First-principles data

| compound | symmetry | case | method | remark | result | measured |
|---|---|---|---|---|---|---|
| MnNiH4 | P4/mmm | - | optB86b-vdW | doubtful: a reported test of magnetic order or of stability may not show what is said of it | near-EF spin polarization -47.53 %; largest on-site spin moment 2.497 μB | - |
| In2CeAs2 | P-3m1 | - | GGA-PBE | - | near-EF spin polarization 71.25 %; largest on-site spin moment 1.020 μB | - |
| SrCaMn2Bi4 | P4mm | +1.2% uniaxial strain along [100] | GGA-PBE | not the ground state | near-EF spin polarization -25.04 %; largest on-site spin moment 3.780 μB; E_strain 0.643 meV per atom; uniaxial normal stress (compression negative) 0.634 GPa | - |
| WTiS2Te2 | P-6m2 | - | PBE+D3(BJ) | doubtful | near-EF spin polarization 26.39 % | - |
| BiVO2Se2 | P-6m2 | - | PBE+D3(BJ) | - | near-EF spin polarization -25.70 %; largest on-site spin moment 0.379 μB | - |
| Ir2NbMoO8 | Pm | - | r²SCAN | - | near-EF spin polarization 46.20 % | - |
| TiVO4 | Imm2 | - | vdW-DF | doubtful: differences from other cells or methods may come from unequal k-meshes, smearings or other settings | near-EF spin polarization 97.79 % | - |
| CoSb2Te4 | - | freestanding sheet | GGA-PBE | - | near-EF spin polarization 65.26 %; largest on-site spin moment 0.914 μB | - |
| BaTiGa4 | P6/mmm | - | GGA-PBEsol | doubtful | near-EF spin polarization 32.57 % | - |
| MnCoNi6 | R-3m | - | GGA-PBEsol | doubtful | near-EF spin polarization -39.48 % | - |
| SrRuO3 | P4/mbm | - | GGA-PBEsol | doubtful | near-EF spin polarization -29.55 % | - |
| VO2 | I4/m | - | GGA-PBEsol | doubtful: differences from other cells or methods may come from unequal k-meshes, smearings or other settings | near-EF spin polarization 94.96 % | - |
| Sr3HfRuO7 | I4mm | +1.6% biaxial strain in the (001) plane, other dimensions held | GGA-PBE | - | near-EF spin polarization -52.91 %; largest on-site spin moment 1.516 μB; average of the two in-plane principal stresses (tension taken as positive) 4.769 GPa | - |
| BeCu4O6 | R-3m | - | GGA-PBEsol | - | near-EF spin polarization -26.10 % | - |
| HMnO2 | I4/m | - | GGA-PBEsol | doubtful | near-EF spin polarization 45.58 % | - |
| Ba2Mn3As2O2 | I-4m2 | -3% uniaxial strain along [110], other dimensions held | GGA-PBE | doubtful | near-EF spin polarization -42.56 % | - |
| Ru3HgC | Pm-3m | -2% uniaxial strain along [110] | GGA-PBE | doubtful | near-EF spin polarization -23.48 %; largest on-site spin moment 0.173 μB | - |
| VPBr | - | freestanding sheet, -1% biaxial strain in its plane | GGA-PBE | doubtful | near-EF spin polarization -31.59 % | - |
| VSn2S6 | P-3m1 | at 1 GPa | DFT-LDA | - | near-EF spin polarization 76.13 %; largest on-site spin moment 1.371 μB | - |
| CePd2Ga2 | P4/nmm | - | r²SCAN | - | near-EF spin polarization 54.49 %; largest on-site spin moment 0.696 μB | - |
| Pb2TiRuO6 | Pmm2 | on the lattice of Ba2TiRuO6 | GGA-PBEsol | doubtful | near-EF spin polarization 19.02 %; largest on-site spin moment 0.450 μB | - |
| HfTaTi2O8 | Pmmm | - | vdW-DF-cx | - | near-EF spin polarization 19.09 %; largest on-site spin moment 0.291 μB | - |
| CrWN2 | P-62m | - | GGA-PBEsol | - | near-EF spin polarization 31.32 %; largest on-site spin moment 1.460 μB | - |
| MnTe2 | Pa-3 | - | GGA-PBEsol | - | near-EF spin polarization -36.36 %; largest on-site spin moment 3.157 μB | ordered moment = 4.28 μB (for Mn, at 4 K) |